Calculated properties

Crystal & Space group & System & Functional & Remark & Result & measured \\
\hline
wolframite-type ScTaO4 & P2/c & (11-1) surface, slab: large & the study of adsorption in HSE06+D4 (starting from r2SCAN's structures) & - & OH adsorption energy (HSE06+D4) 1.72 eV & - \\
Sc-Ru-Zn compound ScRuZn2 & Fm-3m & - & r2SCAN meta-GGA & - & formation energy per atom -0.27 eV per atom & - \\
iron titanium telluride FeTiTe & F-43m & - & r2SCAN+rVV10 & - & magnetic moment 0.00 Bohr magnetons per atom & - \\
FeSi-type ruthenium monosilicide & - & - & HSE06 hybrid DFT & - & computed lowest direct bandgap 0.83 eV & band gap = 0.31 eV (activated resistivity) \\
barium chromium oxide BaCr2O4 & Pmmn & - & r2SCAN meta-GGA & - & formation energy per atom -2.65 eV per atom & - \\
KSi3As3 & Pbam & - & r2SCAN meta-GGA & - & magnetic moment 0.00 Bohr magnetons per atom & - \\
magnesium iridium boride Mg3Ir5B2 & Pbam & - & r2SCAN meta-GGA & - & modulus of elasticity in shear 90 GPa; Young's modulus 228 GPa & - \\
lithium barium sulfide Li2BaS2 & I4/mmm & - & HSE06 hybrid DFT & - & computed lowest direct bandgap 2.93 eV & - \\
tin ditelluride (SnTe2) & P-3m1 & - & r2SCAN+rVV10 & - & computed band-gap energy 0.00 eV & - \\
tetracyanoethylene (C6N4) & P2_1/c & (11-2) slab & r2SCAN+rVV10 & - & surface energy 0.17 J m-2 & - \\
Ba7Sr8PbO32 & P1 & - & r2SCAN meta-GGA & - & formation energy per atom -1.98 eV per atom & - \\
ilmenite-type nickel titanate & - & - & r2SCAN meta-GGA & - & formation energy per atom -2.48 eV per atom & formation enthalpy = -1202 kJ/mol (298 K, Kubaschewski's thermochemical tables) \\
SrCu & P63/mmc & (0001) surface & the study of adsorption in the RPA (on RPBE's orbitals and structures) & - & RPA energy of atop CO relative to its most stable non-atop site 0.19 eV & - \\
popovite (Cu5O10As2) & - & - & r2SCAN+U+rVV10 & - & average volume per atom 11.3 A^3/atom & - \\
SmTiNi & P4/nmm & (001) surface & r2SCAN meta-GGA & on (001), with the saddle 0.24 eV below the gas & energy barrier for dissociating gaseous NH3 on the surface (r²SCAN) 0.00 eV & - \\
sodium yttrium selenide NaYSe2 & R-3m & - & HSE06 hybrid DFT & - & computed lowest direct bandgap 3.72 eV; computed Eg (with SOC) 2.52 eV & - \\
calcium copper hafnium sulfide Ca2Cu2HfS5 & C2/m & - & r2SCAN meta-GGA & - & modulus of elasticity in shear 33 GPa; Young's modulus 84 GPa & - \\
zirconium niobium carbide ZrNb5C5 & C2/m & - & DFT (PBEsol) & - & magnetic moment 0.00 Bohr magnetons per atom & - \\
MgSe2O5 & Pbcn & - & r2SCAN meta-GGA & - & average volume per atom 13.4 A^3/atom & - \\
strontium pyroborate (Sr2B2O5) & P2_1/c & - & HSE06 hybrid DFT & - & computed lowest direct bandgap 6.09 eV & - \\
Na4Sn3S8 & C2/c & - & r2SCAN+rVV10 & - & average volume per atom 23.9 A^3/atom & - \\
hafnium tin oxide HfSnO4 & Cmmm & - & r2SCAN+rVV10 & - & B0 221 GPa & - \\
hafnium zirconium nitride HfZr4N5 & R-3m & - & r2SCAN meta-GGA & - & average volume per atom 12.1 A^3/atom & - \\
Sm-Mg-Pt compound SmMg2Pt & Cmcm & (112) slab & r2SCAN meta-GGA & - & surface energy 1.09 J m-2 & - \\
magnesium cobalt oxide MgCoO3 & Cmcm & - & r2SCAN meta-GGA & - & modulus of elasticity in shear 92 GPa; Young's modulus 241 GPa & - \\
CrY2SbO7 & Imma & - & r2SCAN meta-GGA & the magnetic order is undecided & maximum atomic magnetic moment μ_max 2.46 μB; net magnetization 0.26 T; energy of the lowest non-ferromagnetic order relative to the ferromagnetic state 0.0 meV per magnetic atom & CrY2SbO7 (pyrochlore, Cr/Sb disordered, Fd-3m): saturation moment per atom = 0.2355 μB (powder, in a saturating field, SQUID magnetometry) \\
titanium molybdenum boride Ti3Mo3B4 & Amm2 & - & r2SCAN meta-GGA & - & average volume per atom 11.3 A^3/atom & - \\
Sc3SiC & Pm-3m & - & r2SCAN meta-GGA & - & magnetic moment 0.00 Bohr magnetons per atom & - \\
(021)-oriented GaV20Si4C7 surface & Cmm2 & - & r2SCAN meta-GGA & - & surface energy 2.75 J m-2 & - \\
MgSnP2 & I-42d & - & HSE06 hybrid DFT & - & computed band-gap energy 2.10 eV & - \\
RuIn8Si7O28 & Cm & - & B3LYP & - & formation energy per atom -2.26 eV per atom & - \\
α-Bi2O5Se & Aem2 & - & r2SCAN+rVV10 & - & modulus of elasticity in shear 25 GPa; Young's modulus 65 GPa & - \\